Computed values

When Na₅FeS₄ (P2₁/m) is calculated with DFT (r2SCAN), the mean atomic volume is 22.1 Å³/atom. We ran DFT (r2SCAN) on LaMnPt (Pnma) and found that its mean atomic volume is 22.2 Å³/atom. When BaNiC₂ (P4/mmm) is calculated with DFT (r2SCAN), the mean atomic volume is 21.2 Å³/atom. We ran DFT (r2SCAN) on La₃In (Pmmn) and found that its mean atomic volume is 32.9 Å³/atom. When La3In (Pm-3m) is measured, the volume is 32.88 Å³/atom (diffraction).